Simulation summary

Compound	Symmetry	Theory	Remark	Result	experiment
LiNbO3-type NiO$_3$Ti	-	HSE06	-	calculated min. direct gap 4.013 eV; largest on-site spin moment 1.683 Bohr magnetons	NiO3Ti (R-3): ordered moment 2.25 μB (for Ni)
B2SbN	P-4m2	PET-OMAD-S (machine-learned potential)	without LO-TO splitting	highest optical phonon frequency at Γ 864 1/cm	-